We ran DD-RSH-CAM on Mg_Sr (4-fold site) in SrHfO₃ in Cmcm (12.5% Mg) and found that its calculated widest gap near the Fermi level is 7.007 eV and its calculated gap between filled and empty levels is 7.007 eV. In the lab, undoped SrHfO3 (cubic perovskite, Pm-3m) shows a band gap of 6.1 eV. We ran HSE06 on Sb_Sn (site 3 of 5) in SiSn in C2 (1 in 15) and found that its calculated widest gap near the Fermi level is 0.457 eV and its calculated gap between filled and empty levels is 0.000 eV. When I_S (site 2 of 2) in rhombohedral MoS₂ (1 in 32) is calculated with r2SCAN+D3(BJ), the calculated widest gap near the Fermi level is 0.773 eV and the calculated gap between filled and empty levels is 0.000 eV. We ran DD-r2SCANH on YScCSe in R3m and found that its calculated widest gap near the Fermi level is 0.812 eV and its calculated gap between filled and empty levels is 0.812 eV. We ran HISS on a 2D sheet of HfSnS₄ and found that its calculated widest gap near the Fermi level is 2.408 eV and its calculated gap between filled and empty levels is 2.408 eV. When Cd5HgSSe5 in R3 is calculated with HLE17, the calculated widest gap near the Fermi level is 1.274 eV and the calculated gap between filled and empty levels is 1.274 eV. We ran DD-r2SCANH on RbK₂Cu₃As₂ in R-3m and found that its calculated widest gap near the Fermi level is 2.170 eV and its calculated gap between filled and empty levels is 2.170 eV. We ran HSE03 on P_Ga⁰ (site 3 of 4) in InGa₇P₇As in Cm (32-atom cell) and found that its calculated widest gap near the Fermi level is 0.893 eV and its calculated gap between filled and empty levels is 0.600 eV. When Se_Ge (site 1 of 2) in ST12 Ge (1 in 48) is calculated with HSE06, the calculated widest gap near the Fermi level is 0.617 eV and the calculated gap between filled and empty levels is 0.000 eV. When In substituting for Pt (next to 6 Se) in a sheet of Pt2SSe3 (1 in 12) is calculated with HSE06 (remark: doubtful: the moment doesn't fit the electron count, so bands are partly filled on this k-mesh), the calculated widest gap near the Fermi level is 1.630 eV, the calculated gap between filled and empty levels is 0.000 eV, the net spin moment of the cell is 0.500 μB and the largest spin moment on one atom is 0.057 μB. We ran B1WC on KCNSe in P2₁/c and found that its calculated widest gap near the Fermi level is 4.781 eV and its calculated gap between filled and empty levels is 4.781 eV. When a neutral Sb vacancy (9-fold site) in Cs3KAg2Sb2 in Pm (32-atom cell) is calculated with HSE06, the calculated widest gap near the Fermi level is 0.729 eV, the calculated gap between filled and empty levels is 0.217 eV, the net spin moment of the cell is 1 μB and the largest spin moment on one atom is 0.062 μB. When CdS in P63mc is calculated with GW (G0W0@PBEsol), the calculated widest gap near the Fermi level is 1.532 eV and the calculated gap between filled and empty levels is 1.532 eV. Experimentally, CdS (phase not stated) has a band gap of 2.4 eV (bulk crystal). When PbCd₅S₃Se₃ in Cm is calculated with DD-r2SCANH, the calculated widest gap near the Fermi level is 2.004 eV and the calculated gap between filled and empty levels is 2.004 eV. When HfSe₃ in P2₁/m is calculated with HSE06, the calculated widest gap near the Fermi level is 0.948 eV and the calculated gap between filled and empty levels is 0.948 eV. Experiment gives it a band gap of 1.02 eV. When Fe_Si in petedunnite (CaZnSi₂O₆) in C2/c (1 in 8) is calculated with RS-DDH (remark: doubtful), the calculated widest gap near the Fermi level is 3.479 eV.